Simulation summary

With r2SCAN, we obtain for the (001) surface of CrB4 [Pnnm] (4.2 Å film) a surface energy of 3.2 J/m2.
Calculations on a neutral Ga-on-Ni antisite in UNiGa5 [P4/mmm] (28-atom cell) with PBEsol (remark: not the ground state) yield a mean outward shift of the defect site's first shell of neighbours of 0.107 Å and a largest shift of a host atom of 0.109 Å.
Calculations on monoclinic ordered YSc<sub>1.5</sub>Ga<sub>0.5</sub>N<sub>3</sub> [C2/m] with DD-RSH-CAM yield a calculated widest gap near the Fermi level of 1.487 eV and a calculated gap between filled and empty levels of 1.487 eV.
Calculations on LaTiGe [P4/nmm] with PBEsol+SOC yield a calculated band gap of 0.0 eV.
Calculations on zinc incorporated on the vanadium sublattice in B2 VRu [Pm-3m] (1 out of 16) with PBEsol yield a substitution energy of -0.8 eV.
Calculations on tetragonal Ta<sub>3</sub>Ru<sub>4</sub>Al(110) [P4/mmm] (4.3 Å slab) with HSE06 yield a work function of 4.6 eV.
With HSE06, we obtain for tetragonal Zr<sub>2</sub>Sn(101) [I4/mcm] (10.9 Å slab) a calculated band gap of 0.0 eV.
Calculations on a neutral Cu-on-As antisite (4-fold site) in Ca2AgCu4As3 [P-4m2] (30-atom cell) with AM05 yield a density of states within about 0.4 eV of the Fermi level of 0.301 states/eV per atom.
Calculations on zirconium incorporated on the scandium sublattice in tetragonal LaScP [I4/mmm] (with 25% zirconium) with LDA+SOC yield a density of states within about 0.4 eV of the Fermi level of 1.218 states/eV per atom.
Calculations on a two-dimensional crystal of rhombohedral zirconium(IV) selenide [R-3m] (2 ML) with HSE06+D3 yield a cleavage energy of 0.2 J/m2.
With EAM (force field), we obtain for the (101) surface of WMoPd4 [P4/mmm] (10.6 Å film) a surface energy of 1.9 J/m2.
Calculations on a neutral In-on-Y antisite in Y3PdAuAgIn3 [P3] (27-atom cell, from the pure elements) with r²SCAN+D3(BJ)-ATM+SOC (remark: doubtful: it includes the strain energy of another functional's geometry) yield a formation energy of 1.9 eV.
With HSE06, we obtain for a neutral yttrium-site vacancy in hexagonal Y<sub>2</sub>Ir<sub>3</sub>Ga [P6<sub>3</sub>/mmc] (36-atom supercell, elemental reference states) (remark: doubtful: it includes the strain energy of another functional's geometry) a formation energy of 3.5 eV.
With BEEF-vdW, we obtain for hexagonal lanthanum scandium oxide [P-6m2] a calculated widest gap near the Fermi level of 1.625 eV and a calculated gap between filled and empty levels of 1.625 eV. Experimentally, LaScO3 (Pnma) has a band gap of 6.0 eV (onset of optical conductivity).
Calculations on a neutral Li interstitial in Be3CdZn3S7 [R3m] (42-atom cell) with r2SCAN yield a largest shift of a host atom of 0.276 Å.
Calculations on V5InBC [Imm2] with HSE06 yield a volume of 12 Å³/atom.